Computed values

At the vdW-DF-cx level, a neutral W vacancy in WMoCSi in P3m1 (36-atom cell) shows an electronic density of states near the Fermi level (within about 0.4 eV) of 0.559 states/eV per atom.
According to HSE06@PBE, the (110) face of boron nitride (BN) in F-43m (15.3 Å film) has a calculated bandgap energy of 4.00 eV. In the lab, bulk BN (zinc blende, F-43m) shows a band gap of 6.1 eV (indirect).
According to HSE06@PBE, SnSSe in P3m1 has a calculated bandgap energy of 1.21 eV. In the lab, SnSSe (alloy, P-3m1) shows a band gap of 1.59 eV (nanostructure, diffuse reflectance).
According to r²SCAN+D3(BJ), a freestanding sheet of TiSnSe2Te2 in Pm (2 layers) has a calculated bandgap energy of 0.00 eV.